Calculated properties

Within GGA-PBE, SnGe₃Si₂N₈ (Pm) (under +6.75% shear between [001] and [010]) (remark: doubtful) is found to have a direction-averaged hole mass mh (harmonic mean) of 1.958 m0.
Within GGA-PBE, fcc Sc is found to have a B0 of 51 GPa. As measured, Sc (α, hcp, P63/mmc) has a bulk modulus of 56.7 GPa (300 K).
Within r²SCAN, InGa₂Al₂N₅ (R3m) (ε_biax = -2.4% in the (112̄0) plane) is found to have a calculated smallest direct gap of 1.428 eV.
Within GGA-PBEsol, ZrSiC₂ (P6₃mc) is found to have a formation energy of 0.00 eV per atom.
K2CaC2O6 (R-3m) (-1.5% biaxial strain in the (0001) plane) was studied in PBE+D3, where its effective mass of electrons equals 0.77 m0.
A sheet of AlCl₃ (-1% equibiaxial in-plane strain) was studied in PBE0@PBE, where its E_vac − E_VBM equals 9.22 eV.
Within PBE+D2, TiO₂ (P3₂21) (under biaxial strain of +1.6% in the (0001) plane, other dimensions fixed) is found to have a calculated smallest direct gap of 3.355 eV. As measured, unstrained TiO2 (anatase, I41/amd) has a smallest direct gap of 3.5 eV.
Within PBE+D2, Se (P3₁21) (under an applied pressure of 1.5 GPa) is found to have a calculated energy band gap of 0.27 eV. When Se (P3121) at ambient pressure is measured, the band gap is 1.8 eV (0 K).
Within PBE+D3(BJ), B1 LiBr (remark: doubtful) is found to have a direction-averaged hole mass mh (harmonic mean) of 1.010 m0.
Within PET-OMat-S (machine-learned potential), Ru2PtNi (P4/mmm) is found to have a volume per atom of 13.6 Å³ per atom.
Within PET-OMat-S (machine-learned potential), rutile SnO₂ (P4₂/mnm) (uniaxially strained by -3% along [001], zero transverse strain) is found to have an energy difference ΔE with respect to the unstrained lattice of 14.05 meV/atom and a uniaxial stress (tension positive) of -12.18 GPa.
Within vdW-DF-cx, zinc-blende HgSe (F-43m) is found to have a volume per atom of 28.6 Å³ per atom. When HgSe (F-43m) is measured, the volume is 28.15 Å³/atom (diffraction).
Ge₇Si (Pmm2) (ε_biax = +1.5% in the (100) plane) was studied in GGA-PBEsol (remark: without LO-TO splitting), where its highest phonon wavenumber at q = 0 (without LO–TO splitting) equals 375 1/cm.
In₃PAs₂ (I4̄m2) was studied in PET-OMAD-S (machine-learned potential), where its min. optical phonon freq. at Γ (imag. as negative) equals 48.87 1/cm.
beta-quartz SiO₂ ([0001] axis strained uniaxially by -2.25%) was studied in non-SCC DFTB (tight binding), where its energy difference ΔE with respect to the unstrained lattice equals 1.965 meV/atom and its uniaxial stress (tension positive) equals -2.074 GPa.
Within GGA-PBEsol, Ru (Fm-3m) is found to have a density of states within about 0.2 eV of the Fermi energy of 1.040 states/eV per atom, a Fermi velocity averaged over the Fermi surface of 7.028 10⁵ m/s, an isotropic shear modulus μ (Hill approximation) of 199.7 GPa, an E_VRH of 502.2 GPa, a stiffness matrix element C11 of 518.8 GPa and a stiffness matrix element C12 of 257.5 GPa. Measurements on Ru (P63/mmc) find a Young's modulus of 431.49 GPa (polycrystal, 298 K). Measurements on Ru (hcp, P63/mmc) find a shear modulus of 170 GPa (298 K, annealed).